DFT results

ZrCrSi4C6 in Pmm2 by MACE-MPA-0 (machine-learned potential) -> V/N 11 Å3/atom
cubic SiS<sub>2</sub> (silicon disulfide) in Fd-3m by AM05 -> V/N 39 Å3/atom [experiment: SiS2 (I-42d): volume = 21.34 Å³/atom (diffraction)]
monoclinic Cu<sub>2</sub>Mn<sub>2</sub>TeO<sub>6</sub> in C2/m by HSE06 (remark: not the ground state) -> V/N 14 Å3/atom
orthorhombic Ba<sub>2</sub>Cu<sub>2</sub>BiAs in Pmmn by r²SCAN -> V/N 28 Å3/atom